First-principles data

Within LDA, AlMoNiW (F-43m, cubic) (remark: without LO-TO splitting) is found to have a highest optical phonon frequency at Γ of 318 cm-1.
zincblende indium phosphide (F-43m, cubic) (uniaxial strain ∥ [001]: +3%) was studied in CHGNet 0.3.0 (machine-learned potential), where its cell volume per atom equals 26.5 Å³/atom. Measurements on unstrained InP (F-43m) find a volume of 25.27 Å³/atom (diffraction).